NbO₄Ti in I-4m2 was studied in PBEsol, where its volume equals 12.1 Å³/atom.
PbS₃SeSn₃ in P4/mmm was studied in vdW-DF2, where its volume equals 29.9 Å³/atom.
Within PET-MAD-S 1.6 (machine-learned potential), C₂Ge₂PbSn₃ in R3m is found to have a volume of 22.6 Å³/atom.
Within PBE, Al₂N₄ScY in P3m1 is found to have a volume of 13.4 Å³/atom.
Within LDA, CuO₂Sn in P4mm (remark: doubtful: it relaxed to a cell whose proportions differ from the given one's by over 8%) is found to have a volume of 13.6 Å³/atom.
Within r2SCAN, TaNbC2 in P4/mmm is found to have a volume of 11.2 Å³/atom.
In experiments on MoP (P-6m2), the volume is 14.35 Å³/atom (diffraction). MoP in P-6m2 was studied in LDA, where its volume equals 14.0 Å³/atom.
Within SevenNet-0 (machine-learned potential), chalcopyrite ZnSiP2 in I-42d is found to have a volume of 19.3 Å³/atom.
Al₄AsPSb₂ in Cm was studied in PET-MAD-S 1.6 (machine-learned potential), where its volume equals 25.3 Å³/atom.
Within SevenNet-l3i5+D3(BJ) (machine-learned potential), MgGeN2 in P3m1 is found to have a volume of 12.0 Å³/atom.
In the lab, KSbO3 (R-3) shows a volume of 15.11 Å³/atom (diffraction). KSbO3 in R-3 was studied in PBE, where its volume equals 16.1 Å³/atom.
Experimentally, BaS (Fm-3m) has a volume of 32.58 Å³/atom (diffraction). rock-salt BaS was studied in PBEsol, where its volume equals 31.7 Å³/atom.
Within r2SCAN+D3(BJ), Al₄As₃Sb in P-43m is found to have a volume of 24.1 Å³/atom.
Within PBE+D3(BJ), MoReS₃Se in Pm is found to have a volume of 17.6 Å³/atom.
HfReS₂Te₂ in Imm2 was studied in PBE, where its volume equals 25.1 Å³/atom.
zinc-blende AlP in F-43m was studied in GFN1-xTB (tight binding), where its volume equals 21.5 Å³/atom.
When YSe (Fm-3m) is measured, the volume is 23.19 Å³/atom (diffraction). Within vdW-DF, rock-salt YSe in Fm-3m is found to have a volume of 25.3 Å³/atom.
In₂Zn in I4/mcm was studied in PBE, where its volume equals 23.3 Å³/atom.
In₆SSe₂Te₃ in Cm was studied in SevenNet-l3i5+D3(BJ) (machine-learned potential), where its volume equals 29.1 Å³/atom.
Within PBE+U, MoO₆W in P2₁ is found to have a volume of 14.4 Å³/atom.
Within LDA, HfWN2 in P-6m2 is found to have a volume of 10.6 Å³/atom.
In the lab, CTa (Fm-3m) shows a volume of 11.04 Å³/atom (diffraction). Within PBE, rock-salt CTa in Fm-3m is found to have a volume of 11.2 Å³/atom.
Within PBEsol, CdS₂Zn in R3m is found to have a volume of 21.8 Å³/atom.
In the lab, FeCo (Pm-3m) shows a volume of 11.66 Å³/atom (diffraction). B2 FeCo in Pm-3m was studied in MACE-MPA-0 (machine-learned potential), where its volume equals 11.7 Å³/atom.